Computed values

Task: estimate the PET-OMat-S (machine-learned potential) result for tetragonal MgAg2SnS4 (P-42m, no. 111) (under biaxial strain of -3% in the (001) plane) (remark: without LO-TO splitting).
Answer: highest-frequency Γ mode without LO–TO splitting 352 cm^-1

Task: estimate the r2SCAN meta-GGA result for monoclinic HfTaPdSi2 (Cm, no. 8).
Answer: electronic DOS in a window of about ±0.4 eV centered on the Fermi energy 0.317 states/eV per atom, highest phonon frequency at q = 0 for the cell used in the calculation 495.2 cm^-1 and excess enthalpy over a mechanical mixture of Immm Hf2PdSi2 and Immm Ta2PdSi2 -14.78 meV atom⁻¹

Q: What does PBEsol+DMFT give for SrNiSeO6 (P312) (at 6 GPa)?
A: The maximum dynamically screened moment of a d shell in the paramagnetic state is 0.016 μB and the maximum short-time (τ = 0) d-shell moment is 1.171 μB.

Task: estimate the HSE06 hybrid DFT result for monoclinic zinc molybdenum oxide (P21/c, no. 14) (under biaxial strain of -1% in the (001) plane).
Answer: theoretical minimum direct band gap 5.796 eV
Experimentally, unstrained ZnMoO4 (P2/c) has a band gap of 3.17 eV (powder, diffuse reflectance).

Task: estimate the DFT-LDA result for BaO (P63mc).
Answer: theoretical minimum direct band gap 2.302 eV
As measured, BaO (NaCl type, Fm-3m) has a smallest direct gap of 3.98 eV (single crystal, 2 K, direct gap at X point).

Q: What does MS-PBEl give for orthorhombic NbV3Ni8 (Immm, no. 71) (under biaxial strain of +1% in the (001) plane)?
A: The theoretical band-gap energy is 0.00 eV.

Task: estimate the HSE06 hybrid DFT result for tetragonal TiRhAg2 (I4/mmm, no. 139) (at a pressure of 1.5 GPa).
Answer: volume 15.5 A^3/atom

Task: estimate the GGA-PBEsol result for rhombohedral Pd3Si2 (R-3m, no. 166).
Answer: electronic DOS in a window of about ±0.2 eV centered on the Fermi energy 0.469 states/eV per atom, G_VRH 50.18 GPa, Hill Young's modulus EH 137.2 GPa, elastic stiffness c11 211.4 GPa, elastic stiffness c12 140.7 GPa and elastic stiffness c13 129.1 GPa

Q: What does MS1 give for K2NaAuF6 (Fm-3m) (remark: doubtful: a missing or small moment may come from starting with too little spin, or none)?
A: The formation energy is -2.02 eV/atom.

Task: estimate the r2SCAN meta-GGA result for CsK2AsO4 (I-42m) (at 5 GPa).
Answer: a-axis lattice constant 6.246 angstrom, cell length c 7.400 angstrom, theoretical density 4.027 g cm⁻³, average nearest-neighbor distance 2.075 angstrom, smallest first-neighbour distance of arsenic 1.690 angstrom and first-shell As bond distance (max.) 1.690 angstrom

Task: estimate the GGA-PBEsol result for Sr2Pt2GaGe (P4mm).
Answer: volume 23.4 A^3/atom

Task: estimate the r2SCAN+rVV10 result for rhombohedral AuScS2 (R-3m, no. 166).
Answer: volume 22.4 A^3/atom